Simulation summary

HSE06 with spin-orbit coupling predicts that Cu3AsS4 (Pmn21) has an offset of the lowest direct bandgap above the fundamental bandgap (HSE06 hybrid functional with spin–orbit interaction) of 0.00 eV and a spin–orbit lowering of the HSE06 gap Eg of 0.00 eV.
LDA gives LiAlCl4 (Pmn21) an inverse absorption coefficient α⁻¹ at 30.4 nm from time-dependent density functional theory of 512.5 nm, an inverse absorption coefficient α⁻¹ at 58.4 nm from time-dependent density functional theory of 14.8 nm, a TD-DFT reflectivity R at λ = 30.4 nm of 0.21 %, a TD-DFT reflectivity R at λ = 58.4 nm of 6.0 % and a ratio of the absorption depth at 30.4 nm to that at 58.4 nm of 34.7.
DD-r2SCANH with spin-orbit coupling gives NASICON-type silver zirconium phosphate a computed energy gap of 7.60 eV.
r2SCAN gives Pr4O5Se (Cm) an atomic volume of 18.6 Å^3/atom.
r2SCAN+rVV10 predicts that orthorhombic GaS3Tl (Cmc21) has an electron density-of-states effective mass of 0.20 m_0, a smallest principal value of the conduction-band effective mass tensor of 0.20 m_0, a heaviest principal electron mass of 0.25 m_0, an energy separation to the next conduction band at the CBM of 1.20 eV, a m*_DOS,h of 3.74 m_0 and a hole effective mass in the lightest direction of 0.77 m_0.
r2SCAN gives trigonal O7Rb4V2 (P-3m1) a net spin moment of 0.00 μ_B/atom.
PBEsol gives cubic Cd3In (Pm-3m) an Allen–Dynes logarithmic average frequency of 5.5 meV, a London penetration depth λL in the clean limit of 27 nm, an intrinsic coherence length ξ0 of 1076 nm, a relative width of the superconducting gap distribution on the Fermi surface of 28 % and a product λ⟨ω²⟩ of EPC constant and mean square phonon frequency of 43 meV².
rev-vdW-DF2 gives tetragonal Cl4CuGa (P-42c) an atomic volume of 24.2 Å^3/atom. Measurements on it find a volume of 24.90 Å³/atom (288 K, diffraction).